First-principles data

Calculations on distorted inverse spinel lithium copper vanadate with GGA-PBE yield a net spin moment of 0.14 μB per atom. In the lab, it shows a saturation moment per atom of 0.1643 μB (single crystal, in a saturating field, along c, 1.3 K, pulsed-field magnetisation).

Calculations on CuAsF4 (Cmmm) (at a pressure of 12 GPa) with RPBE yield a net spin moment of 0.00 μB per atom.